crystal; symmetry; case; functional; remark; result; observed
CdZn4S3Se2; Cm; As substituting for Se (site 2 of 2), 1 in 6; vdW-DF-cx; doubtful; substitution energy 2.0 eV; -
LiCu3Al4O8; #5; Ge_Al (site 1 of 3), 1 of 8 replaced; PBE+D3; doubtful: it includes the strain energy of another functional's geometry; substitution energy 5.3 eV; -
Cs2SnI6; Fm-3m; (111) surface, 13.9 Å film; r²SCAN; -; ionization energy 6.0 eV; Cs2SnI6 (Fm-3m): ionisation energy 5.94 eV (powder, 300 K, UPS)
Ti2TaGe3; P2/c; -; LAK; -; atomic volume 17 Å³/atom; -
NiGe; #166; -; SevenNet-0 (machine-learned potential); -; ΔHf -0.2 eV per atom; -
2H-Ge; -; (0001) surface plane, hydrogen-terminated film, 13.4 Å thick; GGA-PBEsol; -; ionization energy 4.2 eV; -
Co4Al3Fe; Im-3m; Cr substituting for Fe, 1 in 4; DFT-LDA; -; "density of states within about 0.4 eV of the Fermi energy 0.688 states/eV per atom; spin polarisation of the electronic states near the Fermi level 14.50 %; net spin magnetisation per cell 17.96 μB; largest single-site spin moment (m_max) 2.621 μB"; -
HfTiO4; #7; -; GGA-PBE; -; ΔHf -3.3 eV per atom; HfTiO4 (orthorhombic alpha-PbO2 type, disordered, Pbcn): formation enthalpy -2034 kJ/mol (powder, 298 K, oxide-melt solution calorimetry with tabulated oxide enthalpies)